formula, space group, functional, volume [Å³/atom], experiment
monoclinic TaOI2, #12, r2SCAN+rVV10, 26.9, "volume = 26.61 Å³/atom (293 K, diffraction)"